DFT results

DFT (PBEsol) predicts that HgZn2S2Se (Imm2, orthorhombic) has an a of 3.926 Å, a length of lattice vector b of 11.95 Å, a c-axis length of 5.638 Å, a theoretical density of 5.956 g/cm³, an avg. NN distance rNN of 2.377 Å and a shortest interatomic contact of 2.320 Å.

DFT (PBE) gives Nb substituting for Ti (site 1 of 2) in TiSiC2 (P3m1) (1 in 8) an a of 3.213 Å, a c-axis length of 10.66 Å, an average distance from the dopant site to its 4 nearest neighbors of 2.039 Å and a volumetric strain based on volume per atom of 0.681 %.

DFT (r2SCAN) predicts that rocksalt SnTe has an a of 6.374 Å. In the lab, it shows a = 6.29 Å (β, cubic).

rev-vdW-DF2 predicts that SnPb4S3Te2 (Cm, monoclinic) has an a of 7.536 Å, a length of lattice vector b of 4.351 Å and a c-axis length of 17.92 Å.

DFT (PBE) gives a Cl_S center (site 1 of 5) in Zn6S5Se (P3m1, trigonal) (doped with 20% chlorine) an a of 3.894 Å, a c-axis length of 20.02 Å, an average distance from the dopant site to its 4 nearest neighbors of 2.688 Å and a volumetric strain based on volume per atom of 5.650 %.

DFT (r2SCAN) predicts that a Ta_V center (6-fold site) in V3B2 (P4/mbm, tetragonal) (1-in-18 replacement) has an a of 5.734 Å, a c-axis length of 3.034 Å, an average distance from the dopant site to its 6 nearest neighbors of 2.330 Å and a volumetric strain based on volume per atom of 1.788 %.

DFT (r2SCAN) predicts that In2AlAsSb2 (Imm2, orthorhombic) has an a of 4.415 Å, a length of lattice vector b of 13.34 Å, a c-axis length of 6.255 Å, a theoretical density of 5.184 g/cm³, an avg. NN distance rNN of 2.623 Å and a shortest interatomic contact of 2.547 Å.

DFT (PBEsol) predicts that CsKMnH6 (F-43m, cubic) has an a of 8.519 Å.

DFT (PBEsol) gives WMo2Ge4Si2 (C2/m, monoclinic) an a of 12.69 Å, a length of lattice vector b of 3.268 Å, a c-axis length of 8.060 Å, a theoretical density of 9.289 g/cm³, an avg. NN distance rNN of 2.621 Å and a cell angle beta (conventional cell) of 129.4 degrees.

r²SCAN+D3(BJ) gives Te substituting for Se (next to 3 W) in TaWS3Se (P3m1) (1 in 6) an a of 3.286 Å, a c-axis length of 24.98 Å, an average distance from the dopant site to its 3 nearest neighbors of 2.712 Å and a volumetric strain based on volume per atom of 0.949 %.

DFT (r2SCAN) gives Se (Pm-3m, cubic) an a of 2.815 Å. When Se (Pm-3m) is measured, a = 2.97 Å (α'-Se cubic).

DFT (PBE) gives Ga substituting for Zn (site 1 of 2) in CdZn2O3 (P3m1) (1 in 8) an a of 3.360 Å, a c-axis length of 8.488 Å, an average distance from the dopant site to its 4 nearest neighbors of 1.919 Å and a volumetric strain based on volume per atom of 0.033 %.

DFT (PBEsol) predicts that stannite-type Cu2ZnGeS4 has an a of 5.266 Å, a c-axis length of 10.56 Å, a theoretical density of 4.460 g/cm³, an avg. NN distance rNN of 2.273 Å and an average nearest-neighbor distance around Ge (CN = 4) of 2.268 Å. In experiments on Cu2ZnGeS4 (I-42m), a = 5.342, c = 10.513 Å (stannite, 300 K) and the density is 4.354 g/cm³ (stannite, 300 K, X-ray).

DFT-LDA gives SnSi3O8 (Cmmm, orthorhombic) an a of 5.995 Å, a length of lattice vector b of 6.171 Å and a c-axis length of 5.648 Å.

rVV10 predicts that a Ga_Ge center (site 1 of 2) in ScGe2SbTe5 (P3m1, trigonal) (1-in-8 replacement) has an a of 4.278 Å, a c-axis length of 17.34 Å, an average distance from the dopant site to its 6 nearest neighbors of 3.080 Å and a volumetric strain based on volume per atom of 0.038 %.

DFT-LDA predicts that a vanadium-for-Ti substitution in BaTiO3 (Pm-3m, cubic) (doped with 14.3% vanadium) has an a of 3.929 Å, an average distance from the dopant site to its 6 nearest neighbors of 1.920 Å and a volumetric strain based on volume per atom of -0.795 %.

DFT-LDA predicts that an Al_Cd center (site 2 of 2) in PbCd4Se5 (Imm2, orthorhombic) (doped with 12.5% aluminum) has an a of 4.268 Å, a length of lattice vector b of 22.61 Å, a c-axis length of 5.827 Å, an average distance from the dopant site to its 4 nearest neighbors of 2.408 Å and a volumetric strain based on volume per atom of -3.455 %.

DFT (PBE) predicts that Li4PbSe2I2 (P4/mmm, tetragonal) has an a of 4.710 Å and a c-axis length of 11.48 Å.

DFT (PBE) predicts that 2H-CuAlO2 (P63/mmc, hexagonal) has an a of 2.882 Å and a c-axis length of 11.41 Å. Measurements on CuAlO2 (P63/mmc) find a = 2.863, c = 11.314 Å.

DFT (PBE) predicts that γ-CuBr has an a of 5.726 Å, a theoretical density of 5.076 g/cm³, an avg. NN distance rNN of 2.479 Å and an average nearest-neighbor distance around Cu (CN = 4) of 2.479 Å. Measurements on CuBr (F-43m) find a = 5.69 Å (γ, 298 K) and a density of 5.05 g/cm³.

PBE+D3(BJ) predicts that a Mo_W center in NbWS4 (P-6m2, hexagonal) (1-in-4 replacement) has an a of 3.224 Å, a c-axis length of 11.98 Å, an average distance from the dopant site to its 6 nearest neighbors of 2.421 Å and a volumetric strain based on volume per atom of -0.044 %.

DFT (PBEsol) gives MoCrSi2 (P21, monoclinic) an a of 4.707 Å, a length of lattice vector b of 4.735 Å, a c-axis length of 4.711 Å, a theoretical density of 6.456 g/cm³, an avg. NN distance rNN of 2.377 Å and a cell angle beta (conventional cell) of 90.70 degrees.

PBE+D3(BJ) predicts that a Cl_S center (next to 3 Sn) in TiSnS4 (P-3m1, trigonal) (doped with 6.25% chlorine) has an a of 3.535 Å, a c-axis length of 11.31 Å, an average distance from the dopant site to its 3 nearest neighbors of 2.702 Å and a volumetric strain based on volume per atom of -0.137 %.

DFT (r2SCAN) gives Zn4SeTe3 (Amm2, orthorhombic) an a of 4.248 Å, a length of lattice vector b of 8.494 Å and a c-axis length of 12.00 Å.